Calculated properties

We ran PBEsol on orthorhombic HfMo4Ta (Cmmm) and found that its V/N is 16.4 Å³ per atom.

We ran LDA on tetragonal CuO4Sr2 (I4/mmm) and found that its V/N is 12.4 Å³ per atom.

We ran r2SCAN on Pt2Cu5Ni (I4/mmm) and found that its V/N is 12.4 Å³ per atom.

When tetragonal Ba2Se3 (I4_1md) is calculated with SOGGA, the V/N is 30.1 Å³ per atom.

We ran LDA on cubic perovskite CsF3Hg (Pm-3m) ((111) plane strained biaxially by -2.4%) and found that its V/N is 17.9 Å³ per atom. As measured, unstrained CsF3Hg (Pm-3m) has a volume of 19.09 Å³/atom (diffraction).

We ran LDA on monoclinic BaH3ISr (C2/m) and found that its V/N is 19.9 Å³ per atom.

When tetragonal Au4Ta (I4/mmm) is calculated with SevenNet-0 (machine-learned potential) (remark: doubtful: it relaxed to a cell whose proportions differ from the given one's by over 8%), the V/N is 18.2 Å³ per atom.

When hexagonal Cu2PdSn2 (P-6m2) is calculated with r2SCAN+rVV10, the V/N is 17.7 Å³ per atom.